DFT results

CdHgZn2SeS3 [Pm] by DFT (LDA) -> volume 22 Å³ per atom
Nb2WMo2 [Fmm2], (010) surface, 9.1 Å film by DFT-PBEsol -> density of states within about 0.2 eV of the Fermi level 0.886 states/eV per atom
(11-20)-oriented rhombohedral In4NAs3 surface [R3m, #160], 10.2 Å thick film by DFT (LDA) -> mean distance to the nearest neighbour 2.410 Å, distance between the film's outermost nuclei 9.157 Å, shortest distance between two atoms 2.055 Å
tetragonal ordered Al0.5Ga0.5P [P-4m2, #115] by PET-OMat-S (machine-learned potential) -> volume 21 Å³ per atom
PtCu2Al2 [C2/m], (001) surface, 13.4 Å film by PET-OMat-S (machine-learned potential) -> surface energy 1.5 J/m²
monoclinic W4Mo2Ir3Ag3 [Pm, #6] by DFT-r2SCAN -> lattice constant a 4.944 Å, lattice constant b 4.508 Å, lattice constant c 8.317 Å
tetragonal bismuth vanadium tetraoxide [P4/nbm, #125] by DFT-r2SCAN -> hole mass (harmonic mean over directions) 0.472 m_e, shear modulus (Hill average) 48.38 GPa, Young's modulus (Hill average) 129.8 GPa, elastic constant C11 181.5 GPa, elastic constant C12 98.23 GPa, elastic constant C13 112.7 GPa
(100)-oriented tetragonal Nb3B2 surface [P4/mbm, #127], 9.2 Å thick film by DFT-PBE (remark: doubtful: it includes the strain energy of another functional's geometry) -> surface energy 3.3 J/m²
hexagonal NbWS2Se2 [P-6m2, #187], S_i×, cell size N_atoms = 24 by GFN1-xTB (tight binding) (remark: doubtful: the cells may differ in a second way, such as a distortion that only some of them made, so their differences needn't come from the stated change) -> density of states within about 0.4 eV of the Fermi level 0.284 states/eV per atom
InGaNAs [P3m1], (11-20) surface, 3.8 Å film by DFT-PBEsol -> ionization potential 5.4 eV
orthorhombic ordered W0.5Mo0.5Se2 [Pmmn, #59], two-dimensional (2D) nanosheet, 1 monolayer by r²SCAN+D3(BJ)-ATM -> calculated band gap 1.6 eV [expt.: W0.5Mo0.5Se2 (monolayer, P63/mmc): optical gap = 1.57 eV (monolayer, 300 K, photoluminescence)]
CdHgBe2S4 [P3m1], (11-20) surface, 5.6 Å film by r²SCAN+SOC (remark: doubtful: it includes the strain energy of another functional's geometry) -> surface energy 0.2 J/m²
trigonal CrPCl [P3m1, #156] by rev-vdW-DF2 -> net moment 0.7 μB per atom
rhombohedral perovskite potassium metaniobate, Zr_Nb, substituted fraction x = 1/7 by DFT-r2SCAN -> net spin moment of the cell 1 μB, largest spin moment on one atom 0.074 μB
(001)-oriented cubic MoSi surface [P213, #198], 7.3 Å thick film by SevenNet-0 (machine-learned potential) -> surface energy 1.7 J/m²
nickel monoaluminide, (11-20) thin film, film thickness ~8 Å, {110}-oriented with respect to the parent cubic axes, Ga in place of the outermost Al by DFT-PBE -> work function 4.4 eV
trigonal ordered Ga0.5Al0.5Sb [P3m1, #156], Zn_Al, x_Zn = 25% by PBE+D3(BJ) -> calculated gap between filled and empty levels 0.000 eV
(010)-oriented orthorhombic Al3PAs2 surface [Imm2, #44], 6.0 Å thick film by MACE-MPA-0 (machine-learned potential) -> surface energy 0.6 J/m²
zinc-blende gallium mononitride by PBEsol+D3(BJ) -> calculated smallest direct gap 1.577 eV [expt.: band gap = 3.3 eV (zincblende, 0 K, direct)]
(100)-oriented tetragonal zirconium silicon telluride surface [P4/nmm, #129], 9.2 Å thick film by rSCAN (remark: doubtful: it includes the strain energy of another functional's geometry) -> surface energy 1.5 J/m²
(11-20)-oriented ferroelectric lithium metatantalate surface [R3c, #161], 10.3 Å thick film by RPBE -> surface energy 1.0 J/m²
(100)-oriented tetragonal InGaAl2N4 surface [I-4, #82], 4.6 Å thick film by HSE06@PBE -> calculated smallest direct gap 1.453 eV
(010)-oriented monoclinic Sn2Si3CGe4 surface [Cm, #8], 5.8 Å thick film by PW91 -> work function 4.4 eV
(11-20)-oriented rhombohedral BiAlO3 surface [R3c, #161], 10.7 Å thick film by optB88-vdW -> calculated band gap 2.1 eV